DFT results

According to DFT-PBE, rock-salt ScN has a bulk modulus of 202 GPa. When it is measured, the bulk modulus is 221 GPa (powder, synchrotron XRD in a diamond anvil cell to 53.9 GPa). According to PET-MAD-S 1.6 (machine-learned potential), NaYF4 (R-3m) has a bulk modulus of 58 GPa.